Calculations on cubic IrPdCuGa (space group F-43m, cubic) with optB88-vdW yield a lowest zone-center optical phonon frequency (negative if imaginary) of 135.3 cm^-1.
With HSE06, we obtain for hexagonal Nb₂Ga (space group P-62m, hexagonal) a formation energy of -0.29 eV/atom.
As measured, HfO2 (P21/c) has a = 5.117, b = 5.175, c = 5.291 Å (on the paper's own axes). As measured, unstrained HfO2 (monoclinic, P21/c) has a density of 10.3 g/cm³ (powder). With r2SCAN, we obtain for m-HfO₂ (-2.4% strain applied along the [100] axis) a lattice parameter a of 4.971 Å, a lattice parameter b of 5.208 Å, a cell length c of 5.264 Å, a mass density of 10.37 g/cm³, a ⟨dNN⟩ of 2.059 Å and a minimum first-shell distance around O of 2.026 Å.
Calculations on rhombohedral BaSrPdGa (space group R3m, rhombohedral) (P = 6 GPa) with PBEsol yield a lowest zone-center optical phonon frequency (negative if imaginary) of 97.97 cm^-1.
Calculations on cubic BaPt₄In (space group F-43m, cubic) with r2SCAN yield a formation energy of -0.60 eV/atom.
Calculations on rock-salt VC (space group Fm-3m) with PBEsol yield a near-Fermi-level density of states (DOS, window half-width ≈ 0.2 eV) of 0.542 states/eV per atom and a mean magnitude of the group velocity on the Fermi surface of 4.827 10⁵ m/s.
Calculations on AgTlInAlF6 (space group F-43m) with HSE06 yield a formation energy of -2.43 eV/atom.
With r2SCAN, we obtain for monoclinic ordered Al₀.₅Sc₀.₅N (space group C2/m, monoclinic) ((100)-plane biaxial strain: +3%) a lowest zone-center optical phonon frequency (negative if imaginary) of 74.34 cm^-1, an ε∞ (isotropic average) of 7.272 and a static refractive index n(0) averaged over directions of 2.697.
In experiments on unstrained SiC (3C, F-43m), the smallest direct gap is 6.0 eV (298 K). Calculations on 4H-SiC (space group P63mc) (-1% biaxial strain in the (10-10) plane) with HLE17 yield a calculated minimum vertical band gap of 4.194 eV.
Calculations on Cu2CdSnSeSTe2 (space group Cm) with HSE06 (remark: doubtful) yield a calculated band gap of 0.52 eV.
Calculations on monoclinic Hf₃FeCo₂Pt₆ (space group C2/m, monoclinic) with r2SCAN yield a mass density of 17.10 g/cm³, a ⟨dNN⟩ of 2.758 Å, a lattice parameter a of 9.631 Å, a lattice parameter b of 5.563 Å, a cell length c of 6.814 Å and an angle β between the conventional lattice vectors a and c of 90.08 °.
Experiment gives Sr2GaTaO6 (I4/m) a volume of 12.27 Å³/atom (298 K, diffraction). Calculations on monoclinic Sr₂GaTaO₆ (space group C2/m, monoclinic) with OFR2 yield a volume per atom of 12.2 Å^3/atom.
Calculations on Sn2GeSi7 (space group R3m) with SCAN+rVV10 (remark: doubtful: the gap is so narrow that the bands may be inverted) yield an effective mass of electrons of 0.29 m_e.
With HSE06+D3, we obtain for monoclinic PtS₂Cl₂ (space group C2/m, monoclinic) (+2.4% strain applied along the [010] axis) a lattice parameter a of 13.80 Å, a lattice parameter b of 3.669 Å, a cell length c of 4.267 Å, a mass density of 5.128 g/cm³, a ⟨dNN⟩ of 2.210 Å and a minimum first-shell distance around S of 2.060 Å.
Calculations on rhombohedral ScGeSe₃ (space group R-3, rhombohedral) with r2SCAN+D3(BJ) yield an effective mass of electrons of 0.92 m_e.
Calculations on orthorhombic WTaC₂ (space group Pmm2, orthorhombic) with PBEsol yield a volume per atom of 10.8 Å^3/atom.
Calculations on monoclinic Cs₃RbAu₂As₂ (space group Pm, monoclinic) (cell parameters taken from Cs₃RbAu₂Sb₂) with HSE06 yield a calculated minimum vertical band gap of 1.061 eV.
Calculations on monoclinic FeAlO₄ (space group P2₁/c, monoclinic) (cell parameters taken from RuAlO₄) with r2SCAN yield a near-Fermi-level density of states (DOS, window half-width ≈ 0.4 eV) of 0.152 states/eV per atom, a spin polarization around the Fermi energy of -20.95 % and a largest local magnetic moment (spin contribution) of 2.395 Bohr magnetons.
Calculations on tetragonal LiAlSiO₄ (space group I-4, tetragonal) with revTPSS yield a calculated band gap of 5.43 eV.
Calculations on monoclinic Tl₂In₃P₃S₃ (space group Pm, monoclinic) with PBEsol (remark: doubtful: the gap is so narrow that the bands may be inverted) yield an orientationally averaged effective hole mass (harmonic average) of 0.565 m_e.
With r2SCAN, we obtain for WTa3 (space group Cmmm) (remark: without LO-TO splitting) a highest Γ-point phonon frequency of 174 cm^-1.
Calculations on rhombohedral Pd₃In (space group R-3m, rhombohedral) with optPBE-vdW yield a near-Fermi-level density of states (DOS, window half-width ≈ 0.4 eV) of 0.818 states/eV per atom and a largest normal-mode wavenumber at the simulation cell's Brillouin-zone center of 186.2 cm^-1.
Calculations on Ni3AgN (space group Pm-3m) (-1.5% biaxial strain in the (001) plane) with HSE06 yield a near-Fermi-level density of states (DOS, window half-width ≈ 0.2 eV) of 0.269 states/eV per atom, a spin polarization around the Fermi energy of -19.51 %, a largest local magnetic moment (spin contribution) of 0.576 Bohr magnetons, an energy difference ΔE with respect to the unstrained lattice of 4.388 meV/atom and an average in-plane stress (σxx + σyy)/2 (tensile > 0) of -4.639 GPa.
Calculations on monoclinic Au₂ZnSnSeTe₃ (space group Cm, monoclinic) with r2SCAN yield a volume per atom of 30.1 Å^3/atom.